First-principles data

compound & space group & system & experiment & functional & remark & result \\
\hline
Heusler Co$_2$GaMn & - & under uniaxial strain of +1.6% in the [110] direction & - & MACE-MPA-0 (machine-learned potential) & - & lowest zone-centre optic mode frequency (negative when imaginary) 198.1 1/cm \\
Cd$_2$Hg$_4$SSe$_5$ & #8 & - & - & AM05 & - & enthalpy of formation -0.41 eV/atom \\
Pt$_3$W & #194 & - & - & DFT-PBEsol & - & enthalpy of formation -0.24 eV/atom \\
Fr2CuBr5 & P4/mmm & - & - & DFT-r2SCAN & - & computed band gap 0.00 eV \\
Ni$_2$Si (dinickel silicide) & #59 & keeping the Ni$_2$Ge lattice & - & LDA (VWN) & - & near-Fermi-level density of states (DOS, window half-width ≈ 0.2 eV) 0.386 states/eV per atom \\
tetragonal BaO2 & I4/mmm & - & volume 16.33 Å³/atom (diffraction) & DFT-r2SCAN & - & volume per atom 16.6 Å³/atom \\
Ba$_2$Rh & #164 & - & - & HISS+SOC & without LO-TO splitting & highest optical phonon frequency at Γ 105 1/cm \\
NbSnS2Se2 & P-6m2 & - & - & r2SCAN+D3(BJ) & - & lattice parameter along the a axis 3.524 Å; cell parameter along the c axis 12.33 Å; density 5.431 g/cm³; mean nearest-neighbour distance 2.606 Å; minimum first-shell distance around Se 2.688 Å; maximum distance from Se to its first-shell neighbors 2.688 Å \\
AlInLi$_2$S$_2$Se$_2$ & #5 & - & - & r2SCAN+rVV10 & - & computed minimum direct band gap 2.459 eV \\
GaInO$_8$Sb$_2$ & #2 & - & - & MACE-MPA-0 (machine-learned potential) & - & θ$_D$ from elastic constants 522.6 K \\
B$_4$P$_3$Sb & #156 & +1% [1$\bar{1}$00] uniaxial strain, lateral dimensions fixed & - & HSE12s & - & computed minimum direct band gap 1.782 eV; E$_{strain}$ 1.470 meV/atom; σ (uniaxial, tension positive) 3.595 GPa \\
ZnCdSn2O6 & R3 & - & - & MACE-MPA-0 (machine-learned potential) & - & polycrystalline shear wave velocity 3.177 km s⁻¹; θ$_D$ from elastic constants 458.2 K \\
AgNi$_7$ & #225 & - & - & EAM (force field) & without LO-TO splitting & highest optical phonon frequency at Γ 311 1/cm \\
FrNa$_2$O$_4$Ta & #121 & - & - & DFT-PBEsol & doubtful & harmonic mean of the directional hole effective masses 1.720 m₀ \\
VZnZr & #129 & P = 2.5 GPa & - & DFT-PBEsol & - & volume per atom 16.0 Å³/atom \\
β-nickel monoaluminide & - & - & - & DFT-HSE06 & - & near-Fermi-level density of states (DOS, window half-width ≈ 0.4 eV) 0.300 states/eV per atom \\
NbRh & #123 & under biaxial strain of +1.6% in the (100) plane & - & DFT-PBEsol & - & lowest zone-centre optic mode frequency (negative when imaginary) 148.0 1/cm \\
Al$_2$As$_2$In$_3$NP$_2$ & #8 & - & - & PET-OMAD-S (machine-learned potential) & - & enthalpy of formation -0.32 eV/atom \\
AsCa$_2$Mn$_4$N$_2$P & #38 & - & - & DFT (LDA) & not the ground state & computed band gap 0.00 eV \\
Hf$_2$Lu$_2$O$_5$Se$_2$ & #139 & keeping the La$_2$Hf$_2$O$_5$Se$_2$ lattice & - & DFT-HSE06 & - & computed minimum direct band gap 3.158 eV \\
AuSc$_3$Si$_2$Zn$_3$ & #189 & - & - & DFT (LDA) & - & near-Fermi-level density of states (DOS, window half-width ≈ 0.2 eV) 0.243 states/eV per atom \\
Co$_2$CuTa & #123 & - & - & DFT-r2SCAN & - & enthalpy of formation -0.02 eV/atom \\
CdO$_2$Sr & #123 & - & - & DFT-HSE06 & - & enthalpy of formation -1.86 eV/atom \\
CdI$_6$Sr$_2$ & #162 & P = 3 GPa & - & HSE06+D3 & - & relative volume change -15.63 % \\
AuCu4Ag & F-43m & - & - & DFT-r2SCAN & - & lowest zone-centre optic mode frequency (negative when imaginary) 70.34 1/cm \\
CdSSb$_4$Tl$_4$ & #160 & - & - & DFT-r2SCAN & - & density 6.841 g/cm³; mean nearest-neighbour distance 2.802 Å; lattice parameter along the a axis 4.655 Å; cell parameter along the c axis 56.23 Å; mean S-site bond distance (CN = 4) 2.733 Å \\
delafossite LaCuO2 & R-3m & +1% uniaxial strain along [11-20] & - & MACE-MPA-0 (machine-learned potential) & - & lowest zone-centre optic mode frequency (negative when imaginary) 110.5 1/cm \\
AgF$_5$Fr & #12 & - & - & PET-MAD-S 1.6 (machine-learned potential) & - & lowest zone-centre optic mode frequency (negative when imaginary) -57.75 1/cm \\
1T-TiTe2 & P-3m1 & +0.5% uniaxial strain along [1-100] & - & rVV10 & - & near-Fermi-level density of states (DOS, window half-width ≈ 0.2 eV) 0.523 states/eV per atom; mean carrier speed at the Fermi energy 3.664 10⁵ m/s; E$_{strain}$ 0.112 meV/atom; σ (uniaxial, tension positive) 0.309 GPa \\
Ba$_2$Pd & #139 & keeping the Sr$_2$Pd lattice & - & LAK & - & near-Fermi-level density of states (DOS, window half-width ≈ 0.2 eV) 0.760 states/eV per atom; mean carrier speed at the Fermi energy 3.101 10⁵ m/s \\
Ca$_4$GeSe$_5$ & #79 & - & - & PET-OMAD-S (machine-learned potential) & - & volume per atom 24.8 Å³/atom \\
IrPt$_3$Rh$_4$ & #166 & - & - & MACE-MPA-0 (machine-learned potential) & - & bulk modulus B$_0$ 281 GPa \\